Calculated properties

According to optB88-vdW, NbAg₂LiSe₂S₂ in #3 has a formation energy of -0.70 eV/atom.
Experimentally, LiBF4 (P3121) has a formation enthalpy of -3.1756 eV/atom (298 K). At the DFT-HSE06 level, LiBF4 in Cmcm shows a formation energy of -3.10 eV/atom.
At the HSE06+D3(BJ) level, SnSSe in #156 (remark: doubtful: it includes the strain energy of another functional's geometry) shows a formation energy of -0.50 eV/atom.
At the DFT-PBEsol level, Na₆OSe₂ in #164 shows a formation energy of -1.07 eV/atom.
At the AM05 level, Sr4ZnCd in Cmmm (remark: doubtful: it includes the strain energy of another functional's geometry) shows a formation energy of -0.14 eV/atom.
According to DFT-r2SCAN, Cu₂Pt₃ in #166 has a formation energy of -0.15 eV/atom.
At the rev-vdW-DF2 level, GaInSSe in #8 shows a formation energy of -0.54 eV/atom.
According to DFT-r2SCAN, HgCs₂Br in #63 has a formation energy of -1.16 eV/atom.
According to DFT-HSE06, TaScSr₂O₆ in #123 has a formation energy of -3.31 eV/atom.
According to AM05, NaTl3Br4 in Cmmm (remark: doubtful: it includes the strain energy of another functional's geometry) has a formation energy of -1.02 eV/atom.
At the r2SCAN+D3(BJ) level, TiTe2S in P21/m shows a formation energy of -0.79 eV/atom.
At the DFT-HSE06 level, ScRuGa in Cmcm shows a formation energy of -0.73 eV/atom.
At the DFT-PBEsol level, LaCaSi₂ in #26 shows a formation energy of -0.67 eV/atom.
In experiments on YAl3 (P63/mmc), the formation enthalpy is -185.6 kJ/mol (Calvet calorimetry). According to rSCAN, α-yttrium trialuminide (remark: doubtful: it includes the strain energy of another functional's geometry) has a formation energy of -0.50 eV/atom.
According to vdW-DF2, SrCa₂Br₆ in #189 has a formation energy of -2.35 eV/atom.
According to PET-OMat-S (machine-learned potential), Cu₃AsSe₃S in #160 has a formation energy of -0.16 eV/atom.
According to DFT-HSE06, Ag2POF5 in Imm2 has a formation energy of -1.92 eV/atom.
According to DFT (LDA), AgAuIn2Se4 in I-4 (remark: doubtful: it includes the strain energy of another functional's geometry) has a formation energy of -0.28 eV/atom.
At the DFT-r2SCAN level, Al₄N₃P in #215 shows a formation energy of -1.10 eV/atom.
According to PET-OMat-S (machine-learned potential), SnPbMgS₃ in #156 has a formation energy of -0.75 eV/atom.
According to LAK, Cu₂Ti₂Si₂AsP in #99 has a formation energy of -0.47 eV/atom.
At the rVV10 level, AsPTe₃ in #10 shows a formation energy of 0.10 eV/atom.
According to DFT-r2SCAN, Sn₂CaS₃ in #164 has a formation energy of -1.07 eV/atom.
At the MACE-MPA-0 (machine-learned potential) level, CuRhRuTa in #47 shows a formation energy of -0.31 eV/atom.
According to DFT-r2SCAN, Ga₂CaAs₂O₇ in #155 has a formation energy of -1.99 eV/atom.
In the lab, SnO2 (cassiterite, P42/mnm) shows a formation enthalpy of -581 kJ/mol (298 K). At the DFT-HSE06 level, fluorite-type tin dioxide in #225 shows a formation energy of -1.38 eV/atom.
At the r2SCAN+D3(BJ) level, In₄Se₃S₂ in #12 shows a formation energy of -0.67 eV/atom.
At the DFT-PBEsol level, In₃Al₃Ru₄Mn₂ in #139 shows a formation energy of -0.13 eV/atom.
At the DFT-r2SCAN level, Au₂ScSb in #139 shows a formation energy of -0.54 eV/atom.
At the TM level, AgB in P-3m1 shows a formation energy of 0.45 eV/atom.
According to DFT-PBEsol, Ga₅P₃AsSb in #160 has a formation energy of -0.28 eV/atom.
According to DFT-HSE06, magnesium boron nitride in #123 (relaxed from Pmmm) (remark: doubtful: it includes the strain energy of another functional's geometry) has a formation energy of -0.89 eV/atom.